When 3R-Se2W (+0.5% biaxial strain in the (0001) plane) is calculated with rev-vdW-DF2, the calculated direct band gap is 1.553 eV. Measurements on unstrained Se2W (P63/mmc) find a smallest direct gap of 1.69 eV (0 K, reflectance of the A exciton).
We ran MS0 on Al2GaN2P (Cm) (-1.2% biaxial strain in the (100) plane) and found that its calculated direct band gap is 0.495 eV.
When Al3AsGaPSb2 (Amm2) is calculated with DFT-PBEsol, the ΔEf is -0.24 eV atom⁻¹.
When CsI6LaLi2 (R3) is calculated with rSCAN (remark: doubtful: it includes the strain energy of another functional's geometry), the ΔEf is -1.72 eV atom⁻¹.
When Cs2SnZn (Cmcm) is calculated with DFT (r2SCAN), the electron effective mass is 0.72 m₀.
When LaLuNiCu (Amm2) is calculated with SCAN (remark: doubtful: it includes the strain energy of another functional's geometry), the ΔEf is -0.30 eV atom⁻¹.
We ran WC on AuHfMnTi (P4mm) and found that its N(E) within ~0.2 eV of EF is 0.824 states/eV per atom and its Fermi velocity averaged over the Fermi surface is 3.321 10⁵ m/s.
We ran mBEEF on AgCdCsTe2 (I-4m2) and found that its electron effective mass is 0.23 m₀.
We ran DFT-PBEsol on Al2AsGa3Sb4 (Imm2) (remark: without LO-TO splitting) and found that its top zone-centre optical mode is 339 cm^-1.
When ordered Ta0.5Nb0.5Cr2 (I-4m2) is calculated with DFT (r2SCAN), the D_calc is 9.728 g/cc, the mean nearest-neighbour (NN) spacing is 2.579 angstrom, the average distance from Ta to its 16 nearest neighbors is 2.894 angstrom and the average distance from Nb to its 16 nearest neighbors is 2.894 angstrom.
When Cs2HfSe3 (Cmcm) is calculated with DFT (r2SCAN), the ΔEf is -1.63 eV atom⁻¹.
We ran HSE06+D3(BJ) on As2Se3 (C2/m) (-0.5% uniaxial strain along [010]) and found that its calculated direct band gap is 1.053 eV. Experiment gives unstrained As2Se3 (phase not stated) a smallest direct gap of 2.2 eV (single crystal, optical absorption and photoconduction).
When Cl3P (P63) (at 0.5 GPa) is calculated with HSE06+D3, the cell parameter a is 6.475 angstrom, the cell length c is 6.607 angstrom, the D_calc is 1.901 g/cc, the mean nearest-neighbour (NN) spacing is 2.041 angstrom, the shortest Cl–X distance (X in the first shell) is 2.041 angstrom and the distance from chlorine to the furthest atom in its first coordination sphere is 2.041 angstrom.
When AlGaO8Ta2 (Cm) is calculated with PET-MAD-S 1.6 (machine-learned potential), the mean atomic volume is 12.1 Å³/atom.
When MoNV (P4/nmm) (on the lattice of NbMoN) is calculated with DFT-PBEsol, the N(E) within ~0.2 eV of EF is 0.833 states/eV per atom.
We ran r2SCAN+SOC on Ag3Au4 (I4/mmm) (remark: doubtful: it includes the strain energy of another functional's geometry) and found that its ΔEf is -0.04 eV atom⁻¹.